First-principles data

SnSe, isolated sheet / RPBE / valence band maximum below the vacuum level 4.22 eV
columbite TiO2 / DFT-PBEsol / mean atomic volume 10.2 A^3/atom; vs measured: TiO2 (P42/mnm): volume 10.41 Å³/atom (diffraction)
MnP-type NiSi (Pnma), -2.4% biaxial strain in the (010) plane, other dimensions held / DFT-PBEsol / near-Fermi-level density of states (DOS, window half-width ≈ 0.2 eV) 0.231 states/eV per atom / average in-plane stress (tensile positive) -9.946 GPa
Zn4SnGeSi2N8 (P1, triclinic), [100] axis strained uniaxially by -2% / DFT (LDA) / calculated bandgap 2.14 eV